Calculated properties

tetragonal WPbO4 (I4_1/amd, tetragonal) by LAK → orientationally averaged effective hole mass (harmonic average) 0.767 m0
trigonal Pu2O2S (P-3m1, trigonal), +2.4% [0001] uniaxial strain, lateral dimensions fixed by HSE12s → highest spin moment of any atom 4.460 μB, ΔE vs. the undeformed cell 5.800 meV per atom, longitudinal stress in uniaxial tension (+) or compression (−) 4.087 GPa
PbBi2Ta2O9 (I4/mmm) by DFT (PBEsol) → lowest Γ-point phonon frequency excluding acoustic modes (imaginary reported as negative) -72.93 1/cm, strong-absorption onset (α = 10 μm⁻¹) 3.468 eV, optical reflectance for 589 nm light 22.84 %, n(589 nm) 2.831, imaginary refractive index (589 nm) 0.000, n(193 nm) 1.921
orthorhombic Ag2AsOF5 (Imm2, orthorhombic) by SOGGA → computed band-gap energy 1.20 eV
rhombohedral In6BP2Sb5 (R3m, rhombohedral) by r2SCAN meta-GGA → heat of formation 0.03 eV per atom
monoclinic PdAg3PtNb (Pm, monoclinic), ordered, space group Pm by r2SCAN meta-GGA → density of states within about 0.4 eV of the Fermi energy 0.620 states/eV per atom
hexagonal AlP (P6_3/mmc, hexagonal) by HSE06 hybrid DFT (remark: without LO-TO splitting) → highest-frequency Γ mode without LO–TO splitting 481 1/cm
hexagonal AlSe2 (P6_3/mmc, hexagonal) by PBEsol+D3(BJ) (remark: doubtful: it includes the strain energy of another functional's geometry) → heat of formation -0.42 eV per atom
Mn3GaVSe8 (R3m) by rMS-RPBEl (remark: doubtful: it includes the strain energy of another functional's geometry) → heat of formation -0.49 eV per atom
rhombohedral MgPb3Se4 (R-3m, rhombohedral) by r2SCAN meta-GGA → computed minimum direct band gap 0.840 eV
VAl2Fe (Cccm) by DFT (PBEsol) → ρ 5.086 g/cc, ⟨d_NN⟩ 2.601 Å, unit cell dimension a 5.203 Å, b-axis lattice constant 7.737 Å, cell length c 5.215 Å
CaCN2 (P63/mmc) by PET-MAD-S 1.6 (machine-learned potential) → atomic volume 14.6 A^3/atom; vs observed: CaCN2 (R-3m): volume = 14.54 Å³/atom (diffraction)
monoclinic Pb5SSe4 (C2/m, monoclinic), +2% (001) biaxial strain, out-of-plane dimension fixed by DFT (PBEsol) (remark: doubtful: the gap is so narrow that the bands may be inverted) → electron effective mass m* 0.12 m0
tetragonal Ni3Mn2CoFe6 (P4mm, tetragonal) by PET-OMat-S (machine-learned potential) → G_VRH 79.00 GPa, polycrystalline Young's modulus (Hill) 203.0 GPa, elastic tensor component C11 312.7 GPa, elastic tensor component C12 42.96 GPa, elastic tensor component C13 117.9 GPa, elastic tensor component C33 232.4 GPa
rhombohedral CoRu3Sc2 (R-3m, rhombohedral), uniaxial [0001] strain of -1% by PET-OMat-S (machine-learned potential) → atomic volume 15.6 A^3/atom
tetragonal YbFCl (P4/nmm, tetragonal), at 12 GPa by DFT (PBEsol) (remark: doubtful: two programs disagree under PBEsol) → electron effective mass m* 0.43 m0
trigonal PbLi2F6 (P-31m, trigonal) by HSE06 hybrid DFT → computed minimum direct band gap 5.286 eV
CrRh2Pb (I4/mmm), -1% biaxial strain in the (001) plane by PET-OMat-S (machine-learned potential) → atomic volume 16.0 A^3/atom
monoclinic BiAs2InSe2Te4 (Pm, monoclinic) by HSE06 hybrid DFT → computed band-gap energy 0.48 eV
Ta11Cr (Cmmm) by DFT (PBEsol) → density of states within about 0.4 eV of the Fermi energy 1.244 states/eV per atom
HfTa2Se4 (C2/m), on the lattice of TiTa2Se4 by r2SCAN meta-GGA → ⟨d_NN⟩ 2.606 Å, mean Hf-site bond distance (CN = 6) 2.664 Å
rhombohedral Ga2STe2 (R-3m, rhombohedral) by r2SCAN meta-GGA (remark: doubtful: it includes the strain energy of another functional's geometry) → heat of formation -0.25 eV per atom
trigonal RhSeBr (P3m1, trigonal), lattice fixed to that of RhTeBr by HSE06 hybrid DFT → computed minimum direct band gap 2.064 eV
tetragonal TiZr4ScGe4 (P4/m, tetragonal), lattice fixed to that of ScZr4TiSi4 by DFT (PBEsol) → density of states within about 0.2 eV of the Fermi energy 0.947 states/eV per atom, G_VRH 90.77 GPa, polycrystalline Young's modulus (Hill) 227.1 GPa, elastic tensor component C11 262.2 GPa, elastic tensor component C12 93.16 GPa, elastic tensor component C13 107.8 GPa